[r²SCAN] beta-Sr2SiO4 [P21/c], In substituting for Si, 1 in 4: lattice parameter a = 5.777 Å, b-axis lattice constant = 7.250 Å, lattice constant c = 11.21 Å, average nearest-neighbor distance at the 4-coordinate dopant site = 2.034 Å, change in cell volume per atom = 6.364 %
[GGA-PBEsol] In₃Ga₂N₅ [Cm, #8]: lattice parameter a = 5.864 Å, b-axis lattice constant = 3.385 Å, lattice constant c = 14.07 Å
[r²SCAN] VCoNi3Si7 [Amm2]: lattice parameter a = 3.770 Å, b-axis lattice constant = 7.623 Å, lattice constant c = 10.79 Å
[r²SCAN] Co4SnSb12 [Im-3], Rh substituting for Co, 1 in 8: lattice parameter a = 9.169 Å, average nearest-neighbor distance at the 6-coordinate dopant site = 2.633 Å, change in cell volume per atom = 1.015 %
[r²SCAN] Ti₄TaRu [C2/m, #12]: lattice parameter a = 9.522 Å, b-axis lattice constant = 4.506 Å, lattice constant c = 5.531 Å
[r²SCAN] InGaSb₂ [Pmc2₁, #26], Pb_In, 1 in 8: lattice parameter a = 4.483 Å, b-axis lattice constant = 7.825 Å, lattice constant c = 7.381 Å, average nearest-neighbor distance at the 4-coordinate dopant site = 2.955 Å, change in cell volume per atom = 1.607 %
[r²SCAN] Ti₂TaAl₉ [C2/m, #12]: lattice parameter a = 13.79 Å, b-axis lattice constant = 5.409 Å, lattice constant c = 5.062 Å, theoretical density = 4.595 g cm⁻³, avg. NN distance rNN = 2.695 Å, β (conventional cell) = 96.11 deg
[r²SCAN] NiZrP₂ [P4/nmm, #129], B_P (8-fold site), 1 in 16: lattice parameter a = 3.566 Å, lattice constant c = 8.971 Å, average nearest-neighbor distance at the 8-coordinate dopant site = 2.532 Å, change in cell volume per atom = -1.328 %
[r²SCAN] Ba2CaPt7Al2 [C2/m]: lattice parameter a = 9.753 Å, b-axis lattice constant = 5.634 Å, lattice constant c = 9.199 Å
[r²SCAN] In₄Ga₃AlAs₈ [Pm, #6]: lattice parameter a = 5.897 Å, b-axis lattice constant = 4.156 Å, lattice constant c = 16.64 Å
[r²SCAN] BaPdAlSi₂ [I-4m2, #119], Rb_Ba, 1 in 5: lattice parameter a = 4.318 Å, lattice constant c = 10.80 Å, average nearest-neighbor distance at the 16-coordinate dopant site = 3.390 Å, change in cell volume per atom = 0.095 %
[r²SCAN+D3(BJ)] 1T-NbTe2 [P-3m1]: lattice parameter a = 3.688 Å, lattice constant c = 6.860 Å, theoretical density = 7.153 g cm⁻³, avg. NN distance rNN = 2.796 Å, average spacing between neighboring layers = 6.860 Å; vs experimental value: NbTe2 (P-3m1): a = 3.66 Å (nanostructure); NbTe2 (hexagonal): density 7.6 g/cm³ (298 K)